At the PBEsol+SOC level, cubic FeAlSc₆O₂ (Fm-3m) shows a magnetic moment of 0.22 μB/atom.
According to r2SCAN meta-GGA, trigonal PbLaSbO₆ (P312) (+2% biaxial strain in the (11-20) plane) has a calculated smallest direct gap of 2.758 eV.
According to GFN1-xTB (tight binding), trigonal AlGa₅P₄As₂ (P3m1) has an elastic tensor component C44 of 30.24 GPa, a polycrystalline Poisson's ratio ν (Hill average) of 0.276, a Vickers hardness (empirical model) of 4.588 GPa, a vL (polycrystal) of 5.103 km s⁻¹, a speed of sound (shear waves, polycrystal) of 2.841 km s⁻¹ and a Debye temperature from elastic constants of 327.1 K.
At the HSE06 hybrid DFT level, HfNbAg (P4/nmm) (remark: without LO-TO splitting) shows a highest Γ-point phonon frequency of 227 cm^-1.
At the DFT (PBEsol) level, YLuV2O8 (I-4) (on the lattice of LuInV2O8) shows a lowest q = 0 optical phonon frequency ν_opt (minus sign if imaginary) of 131.3 cm^-1.
At the DFT (PBEsol) level, TiRu5Al4 (P4/mmm) (remark: without LO-TO splitting) shows a highest Γ-point phonon frequency of 353 cm^-1.
According to rVV10, trigonal Ti₂W₂S₇Se (P3m1) has a density of states within about 0.4 eV of the Fermi energy of 0.305 states/eV per atom, a G_VRH of 26.54 GPa, a polycrystalline Young's modulus (Hill) of 68.12 GPa, an elastic tensor component C11 of 173.5 GPa, an elastic tensor component C12 of 55.89 GPa and an elastic tensor component C13 of 11.71 GPa.
Experimentally, unstrained Bi2Cs3Br9 (P-3m1) has a volume of 38.79 Å³/atom (diffraction). At the HSE06 hybrid DFT level, trigonal Bi₂Cs₃Br₉ (P-3m1) (-3% biaxial strain in the (0001) plane) shows an average volume per atom of 39.6 Å³/atom.
At the r²SCAN+D3(BJ) level, ZnPSeS2 (P-1) shows a CBM effective mass of 0.28 m₀.
According to r2SCAN meta-GGA, Sc3As2S (Immm) (-1% biaxial strain in the (100) plane) has a longest center-to-vertex distance in the Sc coordination polyhedron of 2.693 Å and a strain along the (100) plane normal of 0.602 %.
At the CHGNet 0.3.0 (machine-learned potential) level, tetragonal ordered Ta₂.₅Nb₀.₅C₂ (P4/m) (at 6 GPa) shows an average volume per atom of 12.2 Å³/atom.
At the HSE06 hybrid DFT level, In3AlN3As (Cm) (on the lattice of In3AlN3P) shows a calculated smallest direct gap of 0.795 eV.